DFT results

LAK predicts that PtNi3Si4 (space group Pm) (+1.5% (001) biaxial strain, out-of-plane dimension fixed) has a density of states within about 0.2 eV of the Fermi energy of 0.251 states/eV per atom.

DFT (PBE) gives BaAg2Se2 (space group I4/mmm) (+2% (001) biaxial strain, out-of-plane dimension fixed) a lowest optical-branch frequency at the BZ center (negative for an imaginary mode) of 40.26 1/cm.

HSE06 hybrid DFT gives HfZrSnSe6 (space group P3m1) a calculated minimum direct band gap of 1.624 eV.

MACE-MPA-0 (machine-learned potential) gives Ni3Au3Sn2 (space group Pm) (under biaxial strain of -0.5% in the (001) plane) a volume per atom of 16.2 Å³/atom.

r2SCAN meta-GGA gives ZrTiSi4 (space group Amm2) (under biaxial strain of +2% in the (001) plane) a density of states within about 0.2 eV of the Fermi energy of 0.231 states/eV per atom.

r2SCAN meta-GGA gives GaAl2BAs4 (space group Cm) a volume per atom of 20.5 Å³/atom.

r2SCAN meta-GGA gives Chevrel-phase BaMo6S8 a density of states within about 0.4 eV of the Fermi energy of 0.460 states/eV per atom.

DFT (PBEsol) gives ZrTi2PtSi4 (space group Pm) a d_min(Pt–first shell) of 2.449 Å and a longest Pt–neighbour distance in the first coordination sphere of 2.846 Å.

MACE-MPA-0 (machine-learned potential) predicts that ScTaN2 (space group P63/mmc) (+0.75% shear, axes [11-20] and [0001]) has an energy relative to the unstrained structure of 0.356 meV/atom and a shear stress component of 1.400 GPa.

PET-OMAD-S (machine-learned potential) gives Lu2In3Ga3 (space group Pmm2) (remark: without LO-TO splitting) a top zone-centre optical mode of 158 1/cm.

DFT (PBEsol) gives rock-salt scandium monosulfide (space group Fm-3m) (under biaxial strain of +1.5% in the (110) plane) a lowest optical-branch frequency at the BZ center (negative for an imaginary mode) of 294.1 1/cm.

DFT (PBE) predicts that marcasite iron ditelluride (space group Pnnm) (-2% strain applied along the [010] axis) has a volume per atom of 21.1 Å³/atom. When unstrained FeTe2 (Pnnm) is measured, the volume is 21.44 Å³/atom (diffraction).